First-principles data

DFT (PBE) predicts that tetragonal NaBrF2 [I-4m2, no. 119] has a volumetric mass density of 2.32 g/cm³ and a cohesive energy (E_coh) of 2.85 eV/atom. diffusion Monte Carlo on cohesion (with LDA's fixed nodes, against r2SCAN) predicts that AlN has a change in cohesive energy on going from DFT to diffusion QMC of -0.01 eV/atom. G0W0 from r2SCAN, before the exciton predicts that tetragonal Cs2HBr [P4/mmm, no. 123] has a calculated G0W0 band gap without excitonic effects of 5.39 eV. HSE06 hybrid DFT predicts that trigonal PbMgGe2O6 [P-3, no. 147] has a calculated band gap Eg of 4.29 eV. optB86b-vdW gives trigonal ErAgTe2 [P3m1, no. 156] a ΔHf of -0.84 eV/atom. r2SCAN meta-GGA gives monoclinic Rb3KAu2Sb2 [Pm, no. 6] a ΔHf of -0.61 eV/atom. r2SCAN meta-GGA gives Mn4Co4BP3 [Pm] a volume per atom of 10.9 Å³/atom. Experimentally, NiO(OH) (β) has a density of 4.62 g/cm³ (powder, X-ray diffraction). r2SCAN meta-GGA predicts that NiO(OH) [C2/c] has a volumetric mass density of 4.54 g/cm³ and a cohesive energy (E_coh) of 4.23 eV/atom. r2SCAN meta-GGA gives Nb7Ni6 mu phase a calculated band gap Eg of 0.00 eV. r2SCAN meta-GGA predicts that tetragonal La2MnAlO6 [I4/mmm, no. 139] has a magnetization M of 0.00 μB/atom. Experimentally, Cs2NaBiF6 (Fm-3m) has a volume of 19.40 Å³/atom (diffraction). r2SCAN meta-GGA gives elpasolite Cs2NaBiF6 [Fm-3m, no. 225] a volume per atom of 19.2 Å³/atom. In experiments on LiScSiO4 (Pnma), the volume is 10.70 Å³/atom (diffraction). r2SCAN meta-GGA gives monoclinic LiScSiO4 [C2/m, no. 12] a volume per atom of 13.5 Å³/atom. Experimentally, RbLiBr2 (Cmcm) has a volume of 31.56 Å³/atom (diffraction). r2SCAN meta-GGA gives orthorhombic RbLiBr2 [Cmcm, no. 63] a volume per atom of 31.6 Å³/atom. r2SCAN meta-GGA predicts that monoclinic Ga3SeS2 [C2/m, no. 12] has a magnetization M of 0.00 μB/atom. r2SCAN linear response gives tetragonal Li2SrOs2O7 [I4/mmm, no. 139] a width of the magnon spectrum calculated by linear response of 242 meV, a θCW (linear response) of -861 K and a magnon velocity vm calculated by the linear-response method of 97.1 km/s. r2SCANh predicts that rhombohedral CuF3 [R-3c, no. 167] has a ΔHf of -1.70 eV/atom. r2SCAN meta-GGA gives hexagonal CdSn2 [P6/mmm, no. 191] a ΔHf of 0.14 eV/atom. DFT (PBE) predicts that tetragonal OsAl3 [P42/mnm, no. 136] has a volumetric mass density of 6.29 g/cm³, an energy relative to competing phases of 48 meV/atom and a cohesive energy (E_coh) of 5.08 eV/atom. r2SCAN meta-GGA gives cubic LiCa2Ir [Fm-3m, no. 225] a ΔHf of -0.23 eV/atom. r2SCAN+D4 gives trigonal BiAlBr4 [P31, no. 144] a volume per atom of 34.7 Å³/atom. Measurements on RhSi (cubic, P213) find a density of 8.513 g/cm³. DFT (PBE) gives monoclinic RhSi [P21/c, no. 14] a volumetric mass density of 8.09 g/cm³, an energy relative to competing phases of 13 meV/atom, a cohesive energy (E_coh) of 5.95 eV/atom and a DOS at EF of 0.08 per eV per atom. r2SCAN meta-GGA gives orthorhombic CeWFeB6 [Imm2, no. 44] (NSP calculation) a compression modulus of 253 GPa. r2SCAN meta-GGA gives tetragonal W4FeNiB4 [P4/mnc, no. 128] a magnetization M of 0.00 μB/atom. r2SCAN+U gives rhombohedral NiMoF6 [R-3, no. 148] a volume per atom of 12.9 Å³/atom.